[HSE06@PBE] alpha-alane (AlH3), -1.5% biaxial strain parallel to (10-10): theoretical direct gap Eg,dir = 4.048 eV; vs measured: unstrained AlH3 (R-3c): optical gap 3.72 eV (powder, UV-vis diffuse reflectance absorption edge)
[PBEsol+SOC] MoSe2, two-dimensional structure: theoretical direct gap Eg,dir = 1.327 eV
[PBE0@PBE] monoclinic SnCSi2O8 (C2), external pressure of 2 GPa: theoretical direct gap Eg,dir = 5.542 eV
[HSE06] Te2Ta2O9 (Fdd2): theoretical direct gap Eg,dir = 4.341 eV
[HSE06@PBE] cubic AgI (Fm-3m), +1.6% biaxial strain parallel to (001), zero out-of-plane strain: theoretical direct gap Eg,dir = 3.414 eV; vs measured: unstrained AgI (wurtzite, P63mc): band gap 2.8 eV (300 K)
[HSE06] trigonal ordered CdSe0.5Te0.5 (P3m1), uniaxially strained by -3% along [1-100]: theoretical direct gap Eg,dir = 0.677 eV
[HSE06@PBE] BiSbO4 (Cmmm), at 12 GPa: theoretical direct gap Eg,dir = 3.158 eV
[PBE] triclinic Rb4SnO4 (P-1), uniaxially strained by +3% along [100]: theoretical direct gap Eg,dir = 2.249 eV
[GW (G0W0@PBE)] monoclinic ordered GeS0.5Se0.5 (P2_1/m), +1.2% biaxial strain parallel to (001): theoretical direct gap Eg,dir = 1.495 eV; vs measured: unstrained GeS0.5Se0.5 (alloy, Pnma): smallest direct gap 1.38 eV (polarised absorption and photoreflectance)
[HSE06] tetragonal PbTi2SnO6 (P4/mmm): theoretical direct gap Eg,dir = 2.347 eV
[HSE06] wurtzite MgSe (P63mc): theoretical direct gap Eg,dir = 3.650 eV; vs measured: MgSe (zinc blende, F-43m): band gap 4.05 eV (300 K)
[GW (G0W0@PBE)] LiI (P63mc): theoretical direct gap Eg,dir = 6.391 eV; vs measured: LiI (P63mc): optical gap 6.12 eV (film, exciton spectrum)
[HSE06@PBE] Cs2Na2OBr2 (I4/mmm), on the lattice of Rb2Na2OBr2: theoretical direct gap Eg,dir = 2.157 eV
[HSE06] tetragonal ordered Hf0.5Zr0.25Ti0.25O2 (I-42m), uniaxially strained by +2% along [110]: theoretical direct gap Eg,dir = 5.130 eV
[LDA] cubic MgLa2S4 (Fd-3m), external pressure of 3 GPa: theoretical direct gap Eg,dir = 1.235 eV
[PW91] ScAsSe2Te, sheet, on the lattice of ScSbSe2Te: theoretical direct gap Eg,dir = 0.354 eV